Crystal, Space group, measured, Method, G_iso [GPa], Polycrystalline elastic modulus E [GPa], Isotropic Poisson's ratio, Elastic stiffness constant C11 [GPa], Elastic stiffness constant C12 [GPa], Elastic stiffness constant C13 [GPa]
hübnerite (manganese(II) tungstate), -, -, revPBE, 37.4, 100, 0.338, 168, 57.2, 84.1
marcasite-type iron diselenide, Pnnm, -, vdW-DF-cx, 99.3, 239, 0.202, 235, 52.4, 96.9
dwornikite (NiSO4·H2O), -, -, optB88-vdW, 32.8, 85.1, 0.298, 169, 70.3, 43.4
tetragonal FeBaSi4O10, P4/ncc, -, optB88-vdW, 26.4, 71.8, 0.362, 146, 94.8, 60.1
K2Ca(CO3)2, R-3m, -, r2SCAN+D3, 24.1, 63.2, 0.314, 136, 44.4, 35.6
B1 rubidium iodide, -, "shear modulus = 5.02 GPa (rock salt, 300 K, Hill average of measured single-crystal constants, ultrasonic pulse), Young's modulus = 13.04 GPa (NaCl structure, polycrystal, 298 K, Voigt-Reuss-Hill average of single-crystal constants, from single-crystal elastic constants), Poisson's ratio = 0.309 (298.15 K), C11 = 25.4 GPa (rock-salt), C12 = 3.82 GPa (cubic, single crystal, 300 K)", revPBE+D3, 4.76, 12.3, 0.294, 27.1, 1.4, 1.4
brownmillerite-type Co2Sr2O5, Ima2, -, DFT (r2SCAN), 46.0, 120, 0.310, 150, 87.1, 70.7
cubic urania, -, "shear modulus = 83.1 GPa, Young's modulus = 200 GPa, Poisson's ratio = 0.319 (cubic, polycrystal, 293 K), C11 = 389.3 GPa (experiment of Fritz), C12 = 121 GPa (single crystal, 300 K)", DFT (r2SCAN), 86.6, 227, 0.311, 371, 114, 114